First-principles data

When WZ AlAs ((0001)-plane biaxial strain: +3%) is calculated with PBEsol, the E_strained − E_unstrained is 19.39 meV atom⁻¹ and the average in-plane stress (σ_xx + σ_yy)/2 (tensile > 0) is 4.367 GPa. When SiC (P63mc) is measured, the band gap is 2.9 eV (6H, 298 K). We ran HSE06+D3(BJ) on moissanite-6H (SiC) (starting from P63mc structure 2) (remark: doubtful: the step to a band edge, which was taken from another method's bands, may not hold here) and found that its calculated VBM–CBM gap is 3.0 eV. When RuWCN (space group P3m1) is calculated with r²SCAN, the formation energy from the elements is 0.1 eV per atom. When a two-dimensional crystal of NbCrSe4 is calculated with optB86b-vdW, the net spin moment is 0.4 μB per atom. When Pt3PO4F3 (space group R3) is calculated with MACE-MPA-0 (machine-learned potential), the Voigt–Reuss–Hill shear modulus is 15.63 GPa, the Young's modulus (Voigt–Reuss–Hill average) is 39.34 GPa, the c11 is 34.12 GPa, the c12 is 15.49 GPa, the c13 is 21.23 GPa and the c33 is 83.44 GPa. When Hf4AlN3 (space group P63/mmc) is calculated with MACE-MPA-0 (machine-learned potential), the compression modulus is 196 GPa. When NiCoK2F6 (space group P4/mmm) is calculated with WC (remark: doubtful: a missing or small moment may come from starting with too little spin, or none), the calculated VBM–CBM gap is 0.0 eV. We ran PBEsol on zinc-blende FeN (space group F-43m) (+1.6% uniaxial strain along [110]) and found that its density ρ is 6.349 g cm⁻³, its mean nearest-neighbor separation is 1.807 angstrom, its shortest Fe–neighbor distance in the first coordination shell is 1.807 angstrom, its maximum distance from Fe to its first-shell neighbors is 1.814 angstrom and its average transverse strain is -0.582 %. When PtNi (P4/mmm) is measured, the formation enthalpy is -19 kJ/mol (298 K, calorimetry). When PtNi (space group P2) is calculated with PBE, the formation energy from the elements is -0.1 eV per atom. We ran PBE on TaSi3C4 (space group Pm) (remark: doubtful: it includes the strain energy of another functional's geometry) and found that its formation energy from the elements is 0.6 eV per atom. When Sn3Ge5 (space group Pm) is calculated with PET-OMat-S (machine-learned potential), the V/N is 28 Å^3/atom. We ran MACE-MPA-0 (machine-learned potential) on NiAuPd2Ge2 (space group P-6m2) and found that its softest optical mode frequency at q = 0 (negative if unstable) is -74.54 cm^-1. When Mg2SiGeN4 (space group Pc) (+1.5% (010) biaxial strain, out-of-plane dimension fixed) is calculated with HSE06@PBE, the calculated minimum direct energy gap is 4.796 eV. When BaCrO3 (space group Pm-3m) (on the lattice of BaMoO3) is calculated with HSE06, the largest atomic spin magnetic moment is 2.413 μ_B. We ran PET-MAD-S 1.6 (machine-learned potential) on Sn3Ge3N8 (space group R3) and found that its V/N is 13 Å^3/atom. We ran PBE on Nd2NiGa12 (space group P4/nbm) and found that its formation energy from the elements is -0.4 eV per atom.